Calculated properties

- VPt (P4/mmm): r²SCAN volume 14.0 Å³ per atom [measured: volume 14.08 Å³/atom (diffraction)]